## Mg2FeRhNi4C2 (I4/mmm)
PET-OMat-S (machine-learned potential) results
elastic stiffness coefficient c44: 74.51 GPa

## CoNiTi2O6 (R3)
rigid-ion Morse (force field) results
elastic stiffness coefficient c44: 53.92 GPa

## tetragonal Ba2 O6 Ru1 Sn1 (P4/mmm, #123)
MACE-MPA-0 (machine-learned potential) results
elastic stiffness coefficient c44: 78.01 GPa

## iridium (Ir)
TPSS results
elastic stiffness coefficient c44: 275.8 GPa
Poisson's ratio (Hill): 0.237
polycrystalline P-wave velocity: 5.538 km s⁻¹
transverse acoustic velocity v_T in polycrystalline form: 3.253 km s⁻¹
θ_D^el: 441.8 K
measured: C44 256 GPa (single crystal, 300 K), Poisson's ratio 0.26, longitudinal speed of sound 5380 m/s, or 5.38 km/s (fcc, 293 K), transverse speed of sound 3.05 km/s (fcc), Debye temperature 420 K (cubic)

## rhombohedral Al3 In1 O6 (R3, #146)
MACE-MPA-0 (machine-learned potential) results
elastic stiffness coefficient c44: 98.90 GPa
Poisson's ratio (Hill): 0.272
polycrystalline P-wave velocity: 8.345 km s⁻¹
transverse acoustic velocity v_T in polycrystalline form: 4.672 km s⁻¹
θ_D^el: 725.9 K

## tetragonal B1 Li1 O4 Pb1 (I4̄, #82)
SevenNet-0 (machine-learned potential) results
elastic stiffness coefficient c44: 31.04 GPa
Poisson's ratio (Hill): 0.293
polycrystalline P-wave velocity: 4.037 km s⁻¹
transverse acoustic velocity v_T in polycrystalline form: 2.184 km s⁻¹
θ_D^el: 314.8 K

## fluorite-type lutetium dihydride
DFT-r2SCAN results
elastic stiffness coefficient c44: 87.85 GPa
Poisson's ratio (Hill): 0.204
polycrystalline P-wave velocity: 4.601 km s⁻¹
transverse acoustic velocity v_T in polycrystalline form: 2.805 km s⁻¹
θ_D^el: 421.6 K
measured: Debye temperature 361 K

## tetragonal Mn5 Ni4 Pt1 (P4/mmm, #123)
SevenNet-0 (machine-learned potential) results
elastic stiffness coefficient c44: 56.75 GPa
Poisson's ratio (Hill): 0.417
polycrystalline P-wave velocity: 4.685 km s⁻¹
transverse acoustic velocity v_T in polycrystalline form: 1.766 km s⁻¹
θ_D^el: 253.5 K

## tetragonal Al2 Nb1 O12 Pb4 Ta1 (I4/mmm, #139), in the unit cell of Ba₄Al₂TaNbO₁₂
DFT-PBE results
elastic stiffness coefficient c44: 91.22 GPa

## tetragonal Al2 Fe1 La1 O6 (P4/mmm, #123)
MACE-MPA-0 (machine-learned potential) results
elastic stiffness coefficient c44: 14.75 GPa

## trigonal Ag1 Ta2 (P3̄m1, #164)
MACE-MPA-0 (machine-learned potential) results
elastic stiffness coefficient c44: 30.12 GPa
Poisson's ratio (Hill): 0.370
polycrystalline P-wave velocity: 3.486 km s⁻¹
transverse acoustic velocity v_T in polycrystalline form: 1.583 km s⁻¹
θ_D^el: 203.2 K

## tetragonal magnesium metaphosphate (MgP₂O₆) (P4₂/mnm, #136)
MACE-MPA-0 (machine-learned potential) results
elastic stiffness coefficient c44: 165.2 GPa
Poisson's ratio (Hill): 0.215